* MnSc2Mg2S6, (110) surface slab, about 10 Å thick, orientation given in the ordered crystal's axes, with oxygen in place of the outermost sulfur: HISS (remark: doubtful: the result may have an error that comes from the set-up or the analysis) highest spin magnetic moment among all atomic sites 4.282 Bohr magnetons
* Ni2MnS6 in C2/m, monoclinic, two-dimensional crystal, thickness of 2 layers: LDA highest spin magnetic moment among all atomic sites 2.634 Bohr magnetons
* Ir3Cr in Pm-3m, cubic: LDA highest spin magnetic moment among all atomic sites 1.349 Bohr magnetons
* CoSb2O3Br2 in P-1, sheet, 1 layer: HSE (remark: not the ground state) highest spin magnetic moment among all atomic sites 2.687 Bohr magnetons
* InFeZr2 (110) surface in P4/mmm, tetragonal, 6.7 Å thick film: HSE (remark: doubtful) highest spin magnetic moment among all atomic sites 2.450 Bohr magnetons
* Ga2MnO4 (110) surface in C2/m, monoclinic, 11.5 Å thick film: HSE (remark: not the ground state) highest spin magnetic moment among all atomic sites 4.372 Bohr magnetons
* Al4Np (100) surface in Imma, orthorhombic, 6.6 Å thick film: SOGGA (remark: not the ground state) highest spin magnetic moment among all atomic sites 3.903 Bohr magnetons
* Fe2Sr2LiN3 in C2/c, monoclinic: HSE highest spin magnetic moment among all atomic sites 2.897 Bohr magnetons
* PuCl3 in P63/m, hexagonal: r2SCAN+SOC highest spin magnetic moment among all atomic sites 4.832 Bohr magnetons, maximum absolute site-resolved orbital moment m_orb 1.871 Bohr magnetons
* V5Co8 in R-3m, (10-11) surface, 7.8 Å film: GGA-PBEsol (remark: doubtful) highest spin magnetic moment among all atomic sites 1.172 Bohr magnetons
* Al5In2P4As3 in R3m, rhombohedral, neutral In vacancy (V_In) (site 2 of 2), 42 atoms per supercell: MS1 highest spin magnetic moment among all atomic sites 0.327 Bohr magnetons
* H2CuSe2O6 in P21/c: GGA-PBEsol (remark: not the ground state) highest spin magnetic moment among all atomic sites 0.621 Bohr magnetons
* FeLaO3 in Pnma, orthorhombic: HISS highest spin magnetic moment among all atomic sites 4.187 Bohr magnetons; vs measured: ordered moment 4.6 μB (orthorhombic perovskite, for Fe)
* MgAl2O4 in Cmcm, Te substituting for Al, 1 in 12: r²SCAN (remark: doubtful: differences from other cells or methods may come from unequal k-meshes, smearings or other settings) highest spin magnetic moment among all atomic sites 0.181 Bohr magnetons
* Ga2NiO4 in Imma, orthorhombic: GGA-PBEsol (remark: not the ground state) highest spin magnetic moment among all atomic sites 1.556 Bohr magnetons
* melilite-type Nd2Be2SiO7: GGA-PBEsol highest spin magnetic moment among all atomic sites 2.883 Bohr magnetons
* Sn2VTi2S10 in C2/m, monoclinic, two-dimensional crystal, layer count 1: HSE06+D3(BJ) highest spin magnetic moment among all atomic sites 1.066 Bohr magnetons
* Ru4VGe3 (100) surface in I4/mmm, tetragonal, 10.6 Å thick film: GGA-PBEsol highest spin magnetic moment among all atomic sites 0.137 Bohr magnetons
* RuLaBa2O6 in P-1, triclinic, Ba-site Rb (Rb_Ba), substitution level 1/6: r2SCAN+rVV10 (remark: not the ground state; doubtful: differences from other cells or methods may come from unequal k-meshes, smearings or other settings) highest spin magnetic moment among all atomic sites 1.643 Bohr magnetons
* Fe2BiScO6 in Amm2, orthorhombic: LDA (remark: not the ground state) highest spin magnetic moment among all atomic sites 3.880 Bohr magnetons
* CrFCl2 in Immm: rVV10 highest spin magnetic moment among all atomic sites 2.445 Bohr magnetons
* hexagonal Gd2O3: r²SCAN highest spin magnetic moment among all atomic sites 6.837 Bohr magnetons
* Nb2Fe2O7 in C2/m, monoclinic: PBEsol+U highest spin magnetic moment among all atomic sites 3.771 Bohr magnetons
* CrNaSe2 (11-20) surface in R3m, rhombohedral, 9.3 Å thick film: rMS-RPBEl highest spin magnetic moment among all atomic sites 3.159 Bohr magnetons
* Cu8AgPt3, (001) surface slab, t_film ≈ 13 Å, surface ∥ parent {111}_cubic, outermost Cu → Co: r²SCAN highest spin magnetic moment among all atomic sites 2.188 Bohr magnetons
* PtNiMn2S4O16 in C2/m, monoclinic: HSE highest spin magnetic moment among all atomic sites 4.550 Bohr magnetons
* WCu2O4 in P-1, triclinic, Cu-site Be (Be_Cu) (site 1 of 5), substitution level 1/8: GGA-PBEsol (remark: doubtful: the result may have an error that comes from the set-up or the analysis) highest spin magnetic moment among all atomic sites 0.224 Bohr magnetons
* U3O8 (100) surface in Cmmm, orthorhombic, 3.5 Å thick film: PBEsol+U highest spin magnetic moment among all atomic sites 0.847 Bohr magnetons
* MnSe2O5 (001) surface in C2/c, monoclinic, 5.1 Å thick film: HISS highest spin magnetic moment among all atomic sites 4.437 Bohr magnetons
* CaMnCl4 in P2/m, sheet, 1 layer: BEEF-vdW highest spin magnetic moment among all atomic sites 4.494 Bohr magnetons
* VDyO4 in I41/amd, tetragonal: r²SCAN highest spin magnetic moment among all atomic sites 4.919 Bohr magnetons; vs measured: ordered moment 9 μB (for Dy, 1.85 K)
* AgTl2CrCl6 in C2/m: HISS highest spin magnetic moment among all atomic sites 2.878 Bohr magnetons